DFT results

| Crystal | Symmetry | System | Functional | Remark | Result | experiment |
|---|---|---|---|---|---|---|
| strontium nickelate(10-10) surface | P6_3mc | thickness t = 4.6 Å | DFT (PBEsol) | - | surface energy per unit area 0.67 J/m² | - |
| Cs2HgF6 | Fm-3m | - | DFT (PBEsol) | without LO-TO splitting | highest-frequency Γ mode without LO–TO splitting 453 cm^-1 | - |
| Au3Ag2 | P4/m | - | EAM (force field) | - | lowest zone-center optical phonon frequency (negative if imaginary) 67.08 cm^-1 | - |
| In5GaP6 | C2 | - | DFT (PBEsol) | - | harmonic mean of the directional hole effective masses 0.133 m0; isotropic shear modulus μ (Hill approximation) 34.82 GPa; E_VRH 89.49 GPa; Poisson's ratio from the Hill-averaged bulk and shear moduli 0.285; HV (empirical estimate) 5.258 GPa | - |
| Pd4Te(110) surface | P-42_1c | thickness t = 15.2 Å | HSE06 hybrid DFT | - | work function φ 4.83 eV | - |
| IrSn | Cmcm | - | optB86b-vdW | - | N(E) within ~0.4 eV of EF 0.435 states/eV per atom | - |
| KLiCrO4 | I-4 | - | PBEsol+U | - | computed bandgap energy 3.45 eV | - |
| Mg6IrPd2 | P-3m1 | - | SevenNet-l3i5 (machine-learned potential) | - | stiffness matrix element C44 4.56 GPa; Poisson's ratio from the Hill-averaged bulk and shear moduli 0.423; aggregate compressional wave velocity VP 3.938 km/s; polycrystalline transverse sound velocity 1.435 km/s; Debye temperature derived from elastic moduli 186.8 K | - |
| LaCuPdSb2 | Cmme | antimony-site silicon (4-fold site), 1 of 12 replaced | HSE06 hybrid DFT | - | substitution energy 0.31 eV | - |
| MnAu7 | I4/mmm | neutral manganese on the gold site (site 2 of 3), supercell of 32 atoms | BLYP | - | N(E) within ~0.4 eV of EF 0.424 states/eV per atom; spin polarisation near the Fermi level -0.37 %; total spin magnetic moment of the cell 3.818 μB; highest spin moment of any atom 4.081 μB | - |
| K3CrH6(110) surface | Fm-3m | thickness t = 11.9 Å | r²SCAN+rVV10 | - | EA 1.35 eV | - |
| Mg8LaZn4 | C2/m | magnesium-site aluminum (12-fold site), 1 of 16 replaced | sX-LDA | - | N(E) within ~0.4 eV of EF 0.326 states/eV per atom | - |
| Pt2Cu | - | (001) slab, thickness of about 11 Å, with substitution of the outermost Pt by Al | DFT-LDA | - | computed bandgap energy 0.00 eV | - |
| Ag5Al3 | - | (100) slab, t_film ≈ 9 Å, surface ∥ parent {103}_tet, Au replacing the outermost Ag | HSE06 hybrid DFT | - | work function φ 4.52 eV | - |
| TlCrVI6(11-20) surface | P312 | thickness t = 10.6 Å | DFT-LDA | - | highest spin moment of any atom 3.461 μB | - |
| InSnSb | R3m | indium-site thallium (site 1 of 2), 1 of 8 replaced | HSE06 hybrid DFT | - | N(E) within ~0.4 eV of EF 0.359 states/eV per atom | - |
| HfOsAs | P31m | neutral hafnium-site vacancy, supercell of 27 atoms | AM05 | - | N(E) within ~0.4 eV of EF 0.382 states/eV per atom | - |
| Ca2SnS3O | Pmc21 | - | GAM | - | electron effective mass m* 0.35 m0 | - |
| SrHfSb2 | R-3m | - | PET-OMat-S (machine-learned potential) | - | volume per atom 30.2 Å³ per atom | - |
| Sb2AsS2 | C2/m | arsenic-site tin, 1 of 6 replaced | r²SCAN+rVV10 | doubtful: it includes the strain energy of another functional's geometry | substitution energy 0.78 eV | - |
| β-bismuth tantalate | - | bismuth-site niobium (site 1 of 2), 1 of 4 replaced | PBE0 | - | computed maximum gap around the Fermi energy 2.300 eV; computed ε(lowest unoccupied) − ε(highest occupied) 2.268 eV; total spin magnetic moment of the cell 2 μB | undoped BiTaO4 (P-1): band gap = 3.06 eV (powder, UV-vis diffuse reflectance) |
| ScNbAs | P4/nmm | scandium-site zirconium, 1 of 8 replaced | r²SCAN+rVV10 | - | N(E) within ~0.4 eV of EF 0.516 states/eV per atom | - |
| Ba3LaO4(010) surface | Pmn2_1 | thickness t = 7.6 Å | DFT-LDA | - | N(E) within ~0.2 eV of EF 0.331 states/eV per atom | - |
| Ca2MgSbBi | Cmc21 | neutral Sb vacancy, 30-atom cell | HSE06 hybrid DFT | - | computed maximum gap around the Fermi energy 0.982 eV; computed ε(lowest unoccupied) − ε(highest occupied) 0.000 eV | - |
| CaRuIrSi2(100) surface | I-4m2 | thickness t = 8.2 Å | HSE12s | - | N(E) within ~0.2 eV of EF 0.377 states/eV per atom | - |
| HfWSi | Pnma | silicon-site arsenic, 1 of 8 replaced | r2SCAN meta-GGA | - | unit-cell parameter a 6.906 Å; b 3.511 Å; unit-cell parameter c 8.154 Å; mean distance between the dopant and its 9 nearest neighbours 2.704 Å; relative change in volume per atom 0.353 % | - |
| Cs3F2Cl(10-10) surface | P-3m1 | thickness t = 11.4 Å | r²SCAN+rVV10 | - | EA 0.93 eV | - |
| Tl2PdClBr3 | Amm2 | - | DFT (PBEsol) | - | harmonic mean of the directional hole effective masses 0.458 m0; isotropic shear modulus μ (Hill approximation) 8.11 GPa; E_VRH 20.89 GPa; Poisson's ratio from the Hill-averaged bulk and shear moduli 0.288; aggregate compressional wave velocity VP 2.158 km/s | - |
| FeSi-type RuSi | P213 | Cl substituting for Si, 1 in 16 | WC | - | computed ε(lowest unoccupied) − ε(highest occupied) 0.000 eV | - |
| BaZnSn2 | Cmcm | - | r2SCAN meta-GGA | - | unit-cell parameter a 5.061 Å; b 19.41 Å; unit-cell parameter c 4.745 Å; D_calc 6.271 g cm⁻³; ⟨dNN⟩ 2.936 Å; separation of the closest pair of atoms 2.664 Å | - |
| Zn6Se5Te | P3m1 | - | WC | - | computed maximum gap around the Fermi energy 0.588 eV; computed ε(lowest unoccupied) − ε(highest occupied) 0.588 eV | - |
| aluminum diboride | P6/mmm | boron-site phosphorus, 1 of 48 replaced | r²SCAN+D4 | - | N(E) within ~0.4 eV of EF 0.130 states/eV per atom | - |